DFT results

cubic Sn7C (P-43m, no. 215) was studied in DFT (LDA), where its volume equals 28.5 Å^3/atom. spinel Ni2GeO4 was studied in DFT-PBE, where its volume equals 10.3 Å^3/atom. Within DFT-PBEsol, monoclinic PtNiCu2 (Cm, no. 8) is found to have a volume of 12.2 Å^3/atom. Experimentally, YZn (Pm-3m) has a volume of 22.90 Å³/atom (diffraction). Within DFT-PBE, B2 YZn (Pm-3m, no. 221) is found to have a volume of 22.9 Å^3/atom.